First-principles data

Experiment gives C23H25NO4 (P-1) at ambient pressure a volume of 9.66 Å³/atom (173 K, diffraction). Calculations on C23H25NO4 (No. 2) (pressure: 2 GPa) with optB88-vdW yield a V/N of 8 Å³ per atom. Calculations on Pb3ZnSeTe3 (P3m1) with GGA-PBEsol yield a V/N of 38 Å³ per atom. Calculations on C3BrN (No. 11) with PET-OMat-S+D3(BJ) (machine-learned potential) yield a V/N of 19 Å³ per atom. Calculations on Ru2Cu7Al3 (I-4m2) (+3% biaxial strain in the (001) plane) with r²SCAN yield a V/N of 13 Å³ per atom.